{"compound": "ordered W0.5Mo0.5N", "space_group": "P-6m2, hexagonal", "system": "+1.8% shear deformation between [11-20] and [0001]", "method": "PBE", "theoretical band-gap energy [eV]": 0.00}
{"compound": "beta1-Ni3Si", "system": "(001) plane strained biaxially by -1%", "method": "PBEsol", "theoretical band-gap energy [eV]": 0.00, "measured": "unstrained Ni3Si (Pm-3m): band gap 0 eV (metallic, no gap)"}
{"compound": "ordered Bi2S1.5Te1.5", "system": "isolated sheet, isotropic in-plane strain of +0.8%", "method": "HSE06", "theoretical band-gap energy [eV]": 0.92}
{"compound": "W2TiRuO8", "space_group": "P2/m, monoclinic", "system": "(001) plane strained biaxially by +2%", "method": "PBEsol", "theoretical band-gap energy [eV]": 0.00}
{"compound": "1:2 ordered perovskite Ba3MgNb2O9", "system": "uniaxially strained by -3.6% along [0001]", "method": "PBE0@PBE", "theoretical band-gap energy [eV]": 5.19}
{"compound": "ordered Mg0.5Zn0.5O", "space_group": "P-6m2, hexagonal", "system": "+1.6% strain along the [0001] axis, no transverse cell relaxation", "method": "GW (G0W0@PBEsol)", "theoretical band-gap energy [eV]": 3.00, "measured": "Mg0.5Zn0.5O (alloy, P63mc): band gap 4.5 eV (film)"}
{"compound": "ordered Na0.8Li0.2Br", "space_group": "I4/mmm, tetragonal", "method": "LDA (VWN)", "theoretical band-gap energy [eV]": 3.72}
{"compound": "AlBN2", "space_group": "P3m1, trigonal", "method": "HSE06", "theoretical band-gap energy [eV]": 5.51}
{"compound": "ZnSnCSe", "space_group": "I2_12_12_1, orthorhombic", "system": "uniaxially strained by +0.75% along [010]", "method": "PBE+D3", "remark": "doubtful: the gap is so narrow that the bands may be crossed or inverted", "theoretical band-gap energy [eV]": 0.02}
{"compound": "Sc2SeTe2", "system": "isolated sheet", "method": "PBE", "theoretical band-gap energy [eV]": 0.39}
{"compound": "PtLiSi", "space_group": "F-43m", "method": "optB88-vdW", "theoretical band-gap energy [eV]": 0.00}
{"compound": "LaYGa2O6", "space_group": "P4/mmm", "system": "at 6 GPa", "method": "PBE0@PBE", "theoretical band-gap energy [eV]": 5.55}
{"compound": "MoO3", "system": "isolated sheet, isotropic in-plane strain of +1.6%", "method": "revPBE", "theoretical band-gap energy [eV]": 2.17}
{"compound": "Mg3CdZn2O6", "space_group": "Pm, monoclinic", "method": "mBJ", "theoretical band-gap energy [eV]": 2.87}
{"compound": "AgBiCr2O8", "space_group": "I-4", "system": "+5.4% shear strain between [100] and [001]", "method": "PBEsol", "theoretical band-gap energy [eV]": 1.28}
{"compound": "TlPbI3", "space_group": "Pm-3m", "system": "at 2 GPa", "method": "PW91", "theoretical band-gap energy [eV]": 0.91, "measured": "TlPbI3 (Cmcm) at ambient pressure: band gap 2.3 eV (indirect)"}